Computed values

At the DFT (r2SCAN) level, CuTb₂KS₄ (Cmcm) shows an elastic shear modulus of 34.5 GPa, an elastic modulus (E) of 86.4 GPa, a Poisson's ratio ν of 0.25, a volumetric mass density of 4.97 g/cc, a bulk modulus of 57.6 GPa and a universal anisotropy index A^U of 0.31.

At the DFT (r2SCAN) level, RhScBi₂O₆ (P2₁/c) shows an elastic shear modulus of 71.0 GPa, an elastic modulus (E) of 188 GPa, a Poisson's ratio ν of 0.32, a volumetric mass density of 8.74 g/cc, a bulk modulus of 178 GPa and a universal anisotropy index A^U of 0.25.

According to r²SCAN+rVV10, NaVO₂(IO₃)₂·H₂O (P2₁) has an elastic shear modulus of 19.4 GPa, an elastic modulus (E) of 48.8 GPa, a Poisson's ratio ν of 0.26, a volumetric mass density of 4.11 g/cc, a bulk modulus of 32.3 GPa and a universal anisotropy index A^U of 2.5.

At the DFT (r2SCAN) level, Cu2ZrSeS2 (C2/m) shows an elastic shear modulus of 25.5 GPa, an elastic modulus (E) of 67.2 GPa, a Poisson's ratio ν of 0.32, a volumetric mass density of 5.18 g/cc, a bulk modulus of 56.7 GPa and a universal anisotropy index A^U of 1.2.

According to DFT (r2SCAN), GaCuYCa (F-43m) has an elastic shear modulus of 29.0 GPa, an elastic modulus (E) of 74.6 GPa, a Poisson's ratio ν of 0.29, a volumetric mass density of 4.88 g/cc, a bulk modulus of 58.6 GPa and a universal anisotropy index A^U of 1.6.

At the DFT (r2SCAN) level, Ti₃Zn₂O₈ (C2/m) shows an elastic shear modulus of 52.3 GPa, an elastic modulus (E) of 141 GPa, a Poisson's ratio ν of 0.35, a volumetric mass density of 4.63 g/cc, a bulk modulus of 150 GPa and a universal anisotropy index A^U of 3.4. When ZnTi1.5O4 (alloy, spinel, Fd-3m) is measured, the density is 4.52 g/cm³ (X-ray density).

According to DFT (r2SCAN), Ni₁₂VSc₃ (P4/mmm) has an elastic shear modulus of 87.3 GPa, an elastic modulus (E) of 225 GPa, a Poisson's ratio ν of 0.29, a volumetric mass density of 7.72 g/cc, a bulk modulus of 177 GPa and a universal anisotropy index A^U of 0.45.

According to DFT (r2SCAN), Ta2NbAlB8 (P6/mmm) has an elastic shear modulus of 166 GPa, an elastic modulus (E) of 411 GPa, a Poisson's ratio ν of 0.24, a volumetric mass density of 8.71 g/cc, a bulk modulus of 260 GPa and a universal anisotropy index A^U of 0.85.

At the DFT (r2SCAN) level, Ir₂CeB₂ (Fddd) shows an elastic shear modulus of 57.5 GPa, an elastic modulus (E) of 157 GPa, a Poisson's ratio ν of 0.37, a volumetric mass density of 12 g/cc, a bulk modulus of 194 GPa and a universal anisotropy index A^U of 1.8.

According to r²SCAN+rVV10, C₈H₆Cl₂Cu₂N₄ (P2₁/c) has an elastic shear modulus of 8.1 GPa, an elastic modulus (E) of 21.6 GPa, a Poisson's ratio ν of 0.33, a volumetric mass density of 2.38 g/cc, a bulk modulus of 20.4 GPa and a universal anisotropy index A^U of 7.4.

According to DFT (r2SCAN), Pd₃MnSr₂As₄ (P-4m2) has an elastic shear modulus of 32.5 GPa, an elastic modulus (E) of 86.5 GPa, a Poisson's ratio ν of 0.33, a volumetric mass density of 6.99 g/cc, a bulk modulus of 86.2 GPa and a universal anisotropy index A^U of 0.22.

According to r²SCAN+rVV10, C4H8F2O6Pb2S2 (C2/c) has an elastic shear modulus of 13.0 GPa, an elastic modulus (E) of 35.3 GPa, a Poisson's ratio ν of 0.36, a volumetric mass density of 4.24 g/cc, a bulk modulus of 34.4 GPa and a universal anisotropy index A^U of 1.4.

According to DFT (r2SCAN), PdMn₄Ti₅ (P4/mmm) has an elastic shear modulus of 71.7 GPa, an elastic modulus (E) of 181 GPa, a Poisson's ratio ν of 0.26, a volumetric mass density of 6.77 g/cc, a bulk modulus of 125 GPa and a universal anisotropy index A^U of 0.29.

According to DFT (r2SCAN), GaIn₂Nb₅ (I4/mcm) has an elastic shear modulus of 79.0 GPa, an elastic modulus (E) of 203 GPa, a Poisson's ratio ν of 0.29, a volumetric mass density of 8.62 g/cc, a bulk modulus of 157 GPa and a universal anisotropy index A^U of 0.16.

According to DFT (r2SCAN), Bi₂GaIn₉ (P4/mmm) has an elastic shear modulus of 4.3 GPa, an elastic modulus (E) of 12.6 GPa, a Poisson's ratio ν of 0.45, a volumetric mass density of 7.80 g/cc, a bulk modulus of 41.3 GPa and a universal anisotropy index A^U of 5.7.

According to DFT (r2SCAN), Pt₂SrO₄ (I4₁/a) has an elastic shear modulus of 34.4 GPa, an elastic modulus (E) of 93.6 GPa, a Poisson's ratio ν of 0.36, a volumetric mass density of 9.62 g/cc, a bulk modulus of 106 GPa and a universal anisotropy index A^U of 13.

At the DFT (r2SCAN) level, CuY₂ (Pnma) shows an elastic shear modulus of 22.0 GPa, an elastic modulus (E) of 58.4 GPa, a Poisson's ratio ν of 0.33, a volumetric mass density of 5.39 g/cc, a bulk modulus of 56.1 GPa and a universal anisotropy index A^U of 1.9.

At the DFT (r2SCAN) level, Sn₂AlLa₉ (P4/mmm) shows an elastic shear modulus of 24.2 GPa, an elastic modulus (E) of 60.7 GPa, a Poisson's ratio ν of 0.25, a volumetric mass density of 6.59 g/cc, a bulk modulus of 41.2 GPa and a universal anisotropy index A^U of 0.33.

According to DFT (r2SCAN), PdNi₃Zr₂HfAs₄ (Pm) has an elastic shear modulus of 66.3 GPa, an elastic modulus (E) of 172 GPa, a Poisson's ratio ν of 0.30, a volumetric mass density of 8.64 g/cc, a bulk modulus of 142 GPa and a universal anisotropy index A^U of 0.14.

At the DFT (r2SCAN) level, Zn₂AuCa₂P₃ (P6₃/mmc) shows an elastic shear modulus of 41.7 GPa, an elastic modulus (E) of 106 GPa, a Poisson's ratio ν of 0.27, a volumetric mass density of 5.22 g/cc, a bulk modulus of 74.2 GPa and a universal anisotropy index A^U of 0.18.

According to r²SCAN+U, MoSb₄O₁₂ (I4/mmm) has an elastic shear modulus of 117 GPa, an elastic modulus (E) of 286 GPa, a Poisson's ratio ν of 0.22, a volumetric mass density of 6.02 g/cc, a bulk modulus of 169 GPa and a universal anisotropy index A^U of 0.64.

At the DFT (r2SCAN) level, Au₂PtY₃ (P4/mmm) shows an elastic shear modulus of 34.0 GPa, an elastic modulus (E) of 91.7 GPa, a Poisson's ratio ν of 0.35, a volumetric mass density of 10.6 g/cc, a bulk modulus of 102 GPa and a universal anisotropy index A^U of 0.01.

At the DFT (r2SCAN) level, SrGeO3 (C2/c) shows an elastic shear modulus of 36.3 GPa, an elastic modulus (E) of 95.2 GPa, a Poisson's ratio ν of 0.31, a volumetric mass density of 4.59 g/cc, a bulk modulus of 82.4 GPa and a universal anisotropy index A^U of 1.3. Measurements on SrGeO3 (Pm-3m) find a bulk modulus of 203 GPa (powder, synchrotron X-ray diffraction at 22-55 GPa). Measurements on SrGeO3 (triclinic, P-1) find a density of 4.47 g/cm³ (direct density measurement).

At the DFT (r2SCAN) level, MgBa₅ (P4/mmm) shows an elastic shear modulus of 6.9 GPa, an elastic modulus (E) of 16.7 GPa, a Poisson's ratio ν of 0.22, a volumetric mass density of 3.31 g/cc, a bulk modulus of 9.9 GPa and a universal anisotropy index A^U of 0.45.